Within PET-OMat-S (machine-learned potential), InAlAsSb in R3m is found to have a volume of 30 Å³ per atom. rhombohedral ordered Li2S0.5Se0.5 in #166 was studied in PBEsol, where its volume equals 16 Å³ per atom. SrMgAuGe2 in I-4m2 was studied in r2SCAN+SOC, where its volume equals 22 Å³ per atom. rhombohedral SnHgF6 in #148 was studied in AM05, where its volume equals 14 Å³ per atom. monoclinic NbBaSbO6 in #8 was studied in LDA, where its volume equals 15 Å³ per atom. Within PET-OMAD-S (machine-learned potential), Ca2AgY in P4mm is found to have a volume of 31 Å³ per atom. Within r2SCAN, orthorhombic Ag4PtPd3 in #21 is found to have a volume of 16 Å³ per atom. Within LDA, rhombohedral TiScN2 in #166 is found to have a volume of 10 Å³ per atom. Within r2SCAN+D3(BJ)-ATM, tetragonal ordered Sr0.75Ca0.25Br2 in #139 is found to have a volume of 32 Å³ per atom. Within LDA, cubic SrBa2SeO6 in #225 is found to have a volume of 14 Å³ per atom. orthorhombic Au5W in #65 was studied in r2SCAN, where its volume equals 17 Å³ per atom. Within r2SCAN, rhombohedral Au3RbSi in #160 is found to have a volume of 23 Å³ per atom. Within r2SCAN, orthorhombic ordered Ta2.5Nb1.5Pt in #38 is found to have a volume of 17 Å³ per atom. Within MS1, trigonal Au3CsS2 in #164 is found to have a volume of 32 Å³ per atom. In the lab, it shows a volume of 28.11 Å³/atom (diffraction). Within HSE06, tetragonal ThCs2Br5I in #107 (uniaxial strain ∥ [100]: -1.6%) is found to have a volume of 44 Å³ per atom. Within PET-OMAD-S (machine-learned potential), MoC in Cmcm (at 4 GPa) is found to have a volume of 11 Å³ per atom. Within PBEsol, trigonal Zn3Mg3S5Se in #156 is found to have a volume of 21 Å³ per atom. Within HISS, cubic BiIrTi6 in #200 (+1.5% isotropic strain within the (001) plane) is found to have a volume of 17 Å³ per atom. cubic AlCuRuNb in #216 was studied in SevenNet-l3i5 (machine-learned potential), where its volume equals 14 Å³ per atom. epsilon1-tricopper germanide (-1.5% isotropic strain within the (001) plane) was studied in PET-OMat-S (machine-learned potential), where its volume equals 13 Å³ per atom. stannite-type copper cadmium tin selenide was studied in HSEsol, where its volume equals 24 Å³ per atom. When it is measured, the volume is 24.26 Å³/atom (diffraction). trigonal AlCuRu in #164 was studied in HSE06, where its volume equals 13 Å³ per atom. Within AM05, trigonal SiWCN in #156 is found to have a volume of 11 Å³ per atom. ZrTe in Fm-3m was studied in PET-OMAD-S (machine-learned potential), where its volume equals 24 Å³ per atom. In experiments on ZrTe (P-6m2), the volume is 23.68 Å³/atom (diffraction). Within r2SCAN, ScAlN2 in P3m1 is found to have a volume of 12 Å³ per atom. fluorite-type Sn2Pt was studied in r2SCAN+SOC, where its volume equals 23 Å³ per atom. Measurements on it find a volume of 22.25 Å³/atom (diffraction). Within PBEsol, triclinic Sn2Zn2Cu4Se7S in #1 is found to have a volume of 22 Å³ per atom. Within HSEsol, orthorhombic Pb3Co2Mn in #65 is found to have a volume of 21 Å³ per atom. LiCaAs in P4/nmm was studied in mBEEF, where its volume equals 29 Å³ per atom. trigonal ZrSiNbN3 in #156 was studied in PBEsol, where its volume equals 10 Å³ per atom. Within HSE06, hexagonal InPd2Sr in #194 (uniaxial strain ∥ [11-20]: +0.5%) is found to have a volume of 24 Å³ per atom. rhombohedral strontium carbonate (SrCO3) in #160 was studied in r2SCAN, where its volume equals 13 Å³ per atom. Experimentally, SrCO3 (Pnma) has a volume of 12.84 Å³/atom (diffraction).